DFT results

compound	space group	system	theory	remark	result	measured
hexagonal Mg₂LaHgP₃	No. 194	-1.2% axial strain in the [11-20] direction	DFT-LDA	-	calculated band gap 0.0 eV	-
tetragonal ZnGa₂SiAs₄	No. 121	(100) plane strained biaxially by -2%	hybrid DFT (HSE06)	-	calculated Eg (direct) 1.716 eV; strain energy per atom 7.300 meV per atom; mean biaxial stress (tension positive) -2.687 GPa	-
tetragonal Ni₇Al	No. 139	(100) plane strained biaxially by -0.75%	EAM (force field)	without LO-TO splitting	highest Γ-point phonon frequency 368 cm-1	-
InAlP2	I-42d	-3% biaxial strain in the (001) plane	HISS+SOC	-	wavenumber of the lowest-lying optical phonon at the Brillouin zone centre (negative if imaginary) 89.17 cm-1	-
orthorhombic HgZn₃SeTe₃	No. 25	[100]–[010] shear strain: +2.25%	Stillinger-Weber (force field)	-	strain energy per atom 0.741 meV per atom; shear stress σs 0.376 GPa	-
InGa4P3As2	R3m	-	PET-OMAD-S (machine-learned potential)	without LO-TO splitting	highest Γ-point phonon frequency 368 cm-1	-
orthorhombic LaYAuGe	No. 38	-	PET-MAD-S 1.6 (machine-learned potential)	-	polycrystalline shear modulus in the Voigt-Reuss-Hill approximation 25.02 GPa; VRH-averaged elastic modulus E 66.68 GPa; Poisson's ratio from the Hill-averaged bulk and shear moduli 0.332; longitudinal sound velocity vl (polycrystalline) 3.541 km s⁻¹; shear sound speed (polycrystalline) 1.774 km s⁻¹; elastic-constant Debye temperature TD 200.1 K	-
Ti2TaWN2	P4mm	-	DFT (r2SCAN)	-	mean atomic volume 12 A^3/atom	-
monoclinic SrIn₄Bi₂	No. 12	-	hybrid DFT (HSE06)	-	density of electronic states g(E) within roughly 0.2 eV on either side of the Fermi level 0.429 states/eV per atom	-
orthorhombic Mn₂GeSe₄	No. 65	-	HISS	not the ground state	mean atomic volume 22 A^3/atom	Mn2GeSe4 (Pnma): volume = 23.35 Å³/atom (diffraction)
orthorhombic Al₃B₂As₅	No. 44	-	PET-OMat-S (machine-learned potential)	-	elastic-constant Debye temperature TD 441.5 K	-
rhombohedral Ag₂CaSnCl₆	No. 146	-	DFT (r2SCAN)	-	calculated band gap 3.5 eV	-
Zr2MoPd	P4/mmm	-	DFT (PBEsol)	-	elastic tensor component C13 109.2 GPa; elastic tensor component C33 235.4 GPa; elastic tensor component C44 41.98 GPa; Poisson's ratio from the Hill-averaged bulk and shear moduli 0.355; longitudinal sound velocity vl (polycrystalline) 5.038 km s⁻¹; shear sound speed (polycrystalline) 2.386 km s⁻¹	-
TaWMo4	Cmmm	-2% biaxial strain in the (010) plane	EAM (force field)	-	strain energy per atom 18.38 meV per atom; mean biaxial stress (tension positive) -9.179 GPa	-
tetragonal Ag₂AuIn	No. 123	-	hybrid DFT (HSE06)	-	B0 94 GPa	-
monoclinic BeCu₂GeSe₃S	No. 8	-	DFT (r2SCAN)	-	ΔEf -0.5 eV/atom	-
BaSn2O3	C2/c	+1.5% shear strain between [001] and [010]	r2SCAN+D3(BJ)-ATM	-	average high-frequency dielectric constant 5.400; static refractive index n(0) averaged over directions 2.324	-
rhombohedral Ba₂CoSn	No. 160	-	PET-OMat-S (machine-learned potential)	-	ΔEf -0.1 eV/atom	-
Mg3NBi	Pm-3m	-	MVS	-	calculated band gap 1.6 eV	-
LiNbO3-type magnesium metasilicate	-	under 1.5 GPa pressure	PET-OMat-S (machine-learned potential)	-	mean atomic volume 9 A^3/atom	MgSiO3 (Pbca) at ambient pressure: volume = 10.43 Å³/atom (diffraction)
rhombohedral SrAuH₃	No. 160	-	DFT (PBEsol)	-	wavenumber of the lowest-lying optical phonon at the Brillouin zone centre (negative if imaginary) 44.30 cm-1; average high-frequency dielectric constant 6.794; static refractive index n(0) averaged over directions 2.607; optical birefringence (extraordinary minus ordinary) -0.240	-
cubic TiNb₂	No. 227	lattice parameters set to TiW₂ values	DFT (r2SCAN)	-	density of electronic states g(E) within roughly 0.2 eV on either side of the Fermi level 1.782 states/eV per atom; directionally averaged bare plasma frequency 4.596 eV; bulk resistivity × MFP, directional mean 6.706 10⁻¹⁶ Ω m²	-
hexagonal BaAuIn	No. 187	-	DFT (PBEsol)	-	elastic-constant Debye temperature TD 140.1 K	-
Pb5S2Se3	I4/mmm	-1.5% biaxial strain in the (001) plane	AM05	-	mean atomic volume 27 A^3/atom	-
MgCd4Te5	I-4m2	-	N12-SX	-	calculated band gap 1.8 eV	-
Rb2FCl	R-3m	-	DFT (r2SCAN)	-	calculated Eg (direct) 5.499 eV	-
orthorhombic SiC (carborundum)	No. 44	(100) plane strained biaxially by +1.6%	Tersoff (force field)	-	mean atomic volume 11 A^3/atom	unstrained SiC (24-layer polytype, R3m): volume = 10.37 Å³/atom (diffraction)
trigonal TiPtS₄	No. 164	-	OFR2	-	calculated Eg (direct) 0.461 eV	-
trigonal NbMo₂Se₂Te₄	No. 156	(0001) plane strained biaxially by -4.5%	HISS+SOC	-	density of electronic states g(E) within roughly 0.2 eV on either side of the Fermi level 0.373 states/eV per atom	-
monoclinic CaCdZnTe₂Se	No. 5	-	HISS	-	calculated band gap 2.3 eV	-
trigonal Ga₂AlP₂Sb	No. 156	under 1.5 GPa pressure	DFT (PBEsol)	-	mean atomic volume 22 A^3/atom	-
tetragonal MgIn₂SnAs₄	No. 121	-	SCAN+rVV10	-	hole effective mass mh* harmonically averaged over directions 0.094 m_0	-